First-principles data

[mTASK] tetragonal Cl4CsH2Rb (space group I422): effective mass of electrons = 1.12 m_e
[PET-OMat-S (machine-learned potential)] tetragonal LaNPdSi (space group P4/nmm): mean atomic volume = 16.9 Å³/atom
[r2SCAN meta-GGA] wurtzite InSb (space group P63mc), -1.5% biaxial strain in the (0001) plane (remark: without LO-TO splitting): ω_max(Γ) = 182 cm⁻¹ [expt.: unstrained InSb (zinc blende, F-43m): highest zone-centre phonon = 180 cm⁻¹ (Raman spectroscopy)]
[r²SCAN+D4] cubic F3HLi4 (space group Pm-3m), [110], [001] shear strain component = +1.5%: energy difference ΔE with respect to the unstrained lattice = 0.352 meV atom⁻¹, shear stress σ_s = 0.951 GPa
[PET-MAD-S 1.6 (machine-learned potential)] InAl2NAs2 (space group Imm2) (remark: without LO-TO splitting): ω_max(Γ) = 702 cm⁻¹
[AM05] Nb4Mn (space group I4/m): N(E) within ~0.2 eV of E_F = 0.917 states/eV per atom
[rMS-RPBEl] tetragonal LaCuAl2Ga intermetallic (space group I4mm), biaxially strained by +3% in the (001) plane: N(E) within ~0.2 eV of E_F = 0.306 states/eV per atom, energy difference ΔE with respect to the unstrained lattice = 12.64 meV atom⁻¹, average in-plane stress (tensile positive) = 3.421 GPa
[rev-vdW-DF2] orthorhombic HfTiSi2 (hafnium titanium silicide) (space group Amm2): E_f = -0.76 eV/atom